compound, symmetry, case, method, remark, result, measured
triclinic Zr₇PdSrO₁₆, #1, no spin, r2SCAN0, -, calculated minimum direct band gap 4.97 eV; theoretical density 5.73 g cm⁻³, -
tetragonal ZnMn₇N₂, #123, -, r2SCAN, -, volume 12 Å³/atom, -
tetragonal AlNi₆W, #123, (112) slab, r2SCAN, -, ΔE_ads of undissociated H₂S at the r²SCAN level -0.86 eV, -
cubic GaAuSr, #198, (100) slab, r2SCAN+rVV10, -, E_vac − E_F 3.1 eV, -
hexagonal Sc₂O₂S, #194, -, r2SCAN+rVV10, -, net spin moment 0.0 μB/atom, -
FeB-type LaSi, -, -, r2SCAN, -, volume 26 Å³/atom, volume 25.16 Å³/atom (diffraction)
monoclinic MgB₁₂C₂, #6, -, r2SCAN, -, bulk modulus K 205 GPa, -
monoclinic GaIrLa₂, #11, (101̄) slab, r2SCAN+rVV10, -, E_vac − E_F 2.5 eV, -
tetragonal In₁₆ZnGe₇Te₃₂, #82, -, HSEsol, -, calculated minimum direct band gap 1.00 eV; theoretical density 5.51 g cm⁻³; energy relative to competing phases 88 meV per atom, -
trigonal Mo₂HfO₈, #163, arsenic substitutional on molybdenum, the study of a defect in DD-RSH-CAM (with r2SCAN+rVV10's lattice and size correction), -, E_C − E_D (DD-RSH-CAM) 4.11 eV; defect acceptor ionization energy E_A − E_V from DD-RSH-CAM 3.18 eV; DD-RSH-CAM energy separation between the deepest defect level and the nearer of the VBM and CBM 3.18 eV, -
orthorhombic TaThGe₂, #62, (203) slab, r2SCAN+rVV10, -, surface formation energy 1.6 J/m2, -
cubic Sn₃Ag₄Se₈, #213, neutral vacancy on the silver sublattice, r2SCAN+rVV10, -, change in total cell magnetization due to one vacancy 0.00 μB, -
orthorhombic NdRb₅O₄, #59, -, DD-RSH-CAM, 4f levels left out, calculated band gap 5.0 eV, -
trigonal Al₂Hf₄CN, #164, (101̄1) slab, r2SCAN, -, surface formation energy 2.1 J/m2, -
InAsO3, R-3, -, HSE06+D3, -, calculated minimum direct band gap 4.35 eV; calculated energy gap including spin-orbit interaction 4.12 eV; theoretical density 5.42 g cm⁻³; energy relative to competing phases 69 meV per atom, -
monoclinic HgGd₂O₄, #12, -, r2SCAN, -, bulk modulus K 116 GPa, -
orthorhombic La₃Ge₅, #43, (100) slab, r2SCAN, -, surface formation energy 0.9 J/m2, -
orthorhombic Ni₂Ge, -, "(100) slab, no spin", r2SCAN, -, E_vac − E_F 4.8 eV, -
GeSi2Se6, Ibam, "(110) surface, slab: large", the study of adsorption in HSE06 (starting from r2SCAN+rVV10's structures), -, HSE06 adsorption energy of CO 0.02 eV, -
CrSn7O16, R-3, -, r2SCANh, the magnetic order is undecided, maximum local magnetic moment 1.81 μB; magnetization 0.09 T; ferromagnetic stabilization energy relative to the lowest competing magnetic order 0.0 meV per magnetic atom, -
Hf5IrAl2, I4/mcm, -, r2SCAN, -, heat of formation -0.5 eV/atom, -
monoclinic Ga₁₅TlGe₈S₈, #5, (100) slab, r2SCAN, -, surface formation energy 0.7 J/m2, -
orthorhombic Ga₄NiNd, #63, (010) slab, r2SCAN, "on (010), with the saddle 0.58 eV below the gas", "E_a(H₂S(g) dissociative adsorption, r2SCAN) 0.00 eV", -
tetragonal SnHgK₂Se₄, #121, -, HSE06+D3, -, volume 27 Å³/atom, volume 28.27 Å³/atom (diffraction)
Cu2GeSeS2, Imm2, -, HSE06, -, calculated band gap 0.7 eV, -
tetragonal Bi₃Ca₅O, #140, (213) slab, r2SCAN, -, surface formation energy 0.7 J/m2, -
GaSbO4, Cmmm, (010) surface, PBEsol, -, surface formation energy 0.5 J/m2, -
cubic InCo₄Dy, #216, (111) slab, r2SCAN, -, meta-GGA (r2SCAN) adsorption energy for *F -2.306 eV, -
cubic PtAsP, #198, -, r2SCAN, -, net spin moment 0.0 μB/atom, -
trigonal Al₂S₃, #164, -, r2SCAN+rVV10, -, volume 19 Å³/atom, -
Rb2Ca2Si3O9, Pc, -, "r2SCAN+U, scaled to measurement", -, r2SCAN+U-derived photon energy of Mn(II) emission 1.99 eV, -
hexagonal ZnKP, #194, -, an optimally tuned hybrid with spin-orbit coupling, -, calculated band gap 2.0 eV, -